When Mg₃HgO₄ (Imm2, No. 44) is calculated with MACE-MPA-0 (machine-learned potential), the volume per atom is 12.9 A^3/atom.
When 1T-HfSe₂ (P-3m1, No. 164) is calculated with r²SCAN+D3(BJ), the volume per atom is 25.2 A^3/atom.
When CaMg₂N₂ (P-3m1, No. 164) is calculated with BLYP, the volume per atom is 13.6 A^3/atom.
We ran MS2 on NaPbSeCl (R3m) and found that its volume per atom is 27.0 A^3/atom.
We ran DFT (r2SCAN) on half-Heusler MgPtSb and found that its volume per atom is 20.8 A^3/atom.
When GaAlP2 (I-42d) (+3% biaxial strain in the (001) plane) is calculated with MACE-MPA-0 (machine-learned potential), the volume per atom is 21.3 A^3/atom.
We ran hybrid DFT (HSE06) on MoRu4Co (R3) (-0.8% biaxial strain in the (0001) plane) and found that its volume per atom is 13.0 A^3/atom.
When YFe2Ge2 (I4/mmm) is calculated with PET-OMat-S (machine-learned potential), the volume per atom is 16.2 A^3/atom.
We ran PET-OMat-S (machine-learned potential) on Rb2Mg2AsSb (P4mm) and found that its volume per atom is 32.3 A^3/atom.
We ran DFT (r2SCAN) on Sr₂FeCuO₆ (R-3, No. 148) (remark: doubtful) and found that its volume per atom is 11.2 A^3/atom.
We ran DFT (PBEsol) on Pt₂CuAl₅ (Pm, No. 6) and found that its volume per atom is 14.6 A^3/atom.
When KGaSSe (R3m) is calculated with HSE06+D3(BJ), the volume per atom is 21.6 A^3/atom.
We ran DFT (r2SCAN) on YC₂ (C2/m, No. 12) and found that its volume per atom is 13.2 A^3/atom. As measured, YC2 (I4/mmm) has a volume of 13.95 Å³/atom (diffraction).
We ran DFT (PBEsol) on Ge₃C (R3m, No. 160) (uniaxial strain ε = -1.5% along [11-20]) and found that its volume per atom is 17.0 A^3/atom.
When Mg2Te3O (P21) is calculated with r²SCAN-L, the volume per atom is 27.7 A^3/atom.
When NH4I (Imm2) is calculated with r²SCAN+D3(BJ)-ATM, the volume per atom is 15.6 A^3/atom.
We ran rVV10 on Tl₂Ga₂SSe₃ (R3m, No. 160) and found that its volume per atom is 27.8 A^3/atom.
We ran DFT-LDA on Ga₃AlP₄ (I-42m, No. 121) and found that its volume per atom is 20.1 A^3/atom.
We ran DFT (PBEsol) on Zn₂CdHgS₃Se (Pm, No. 6) and found that its volume per atom is 22.7 A^3/atom.
We ran DFT (r2SCAN) on 15R-SiC (R3m) (+0.8% biaxial strain in the (11-20) plane) and found that its volume per atom is 10.5 A^3/atom. In experiments on unstrained SiC (P3m1), the volume is 10.34 Å³/atom (diffraction).
We ran OFR2 on TiAu₅ (P-62m, No. 189) and found that its volume per atom is 16.8 A^3/atom.
When La3Zn2Al (P4/mmm) is calculated with DFT (r2SCAN), the volume per atom is 26.9 A^3/atom.
When Ta₂Mo (P4/nmm, No. 129) is calculated with DFT-LDA, the volume per atom is 16.4 A^3/atom.
We ran DFT (r2SCAN) on MgZrN₂ (I4₁/amd, No. 141) and found that its volume per atom is 11.4 A^3/atom.